Calculated properties

Task: estimate the DFT-PBEsol result for tetragonal Fe2NiPt (P4/mmm).
Answer: ΔHf -0.15 eV/atom

Task: estimate the DFT-HSE06 result for orthorhombic WRu2Pt (Amm2) (biaxially strained by -3% in the (001) plane).
Answer: electronic density of states near the Fermi level (within about 0.2 eV) 0.421 states/eV per atom

Q: What does DFT-PBEsol give for monoclinic Cr2Fe3Co2 (Cm)?
A: The average volume per atom is 10.7 Å3/atom.

Task: estimate the DFT-PBEsol result for rhombohedral Hf6NO (R-3).
Answer: lowest optical phonon frequency at Γ (imaginary shown as negative) 90.16 cm^-1

Task: estimate the DD-r²SCANH result for monoclinic Ta2O5 (C2/m) (-1.2% [100] uniaxial strain).
Answer: calculated smallest direct gap 5.866 eV
Experiment gives unstrained Ta2O5 (Amm2) a band gap of 4.0 eV (powder, diffuse reflectance).

Q: What does DFT-PBEsol give for trigonal BaZnS2O8 (P-3)?
A: The a is 4.945 Å, the unit cell dimension c is 7.484 Å, the ρ_calc is 4.137 g/cm^3 and the mean distance to the closest neighbouring atom is 1.652 Å.

Q: What does r²SCAN+SOC give for orthorhombic Zr2B3 (Cmcm) (+2% [001] uniaxial strain, lateral dimensions fixed)?
A: The electronic density of states near the Fermi level (within about 0.2 eV) is 0.357 states/eV per atom.

Task: estimate the PET-OMAD-S (machine-learned potential) result for triclinic La4Y2Ge3Se3 (P-1).
Answer: K0 59 GPa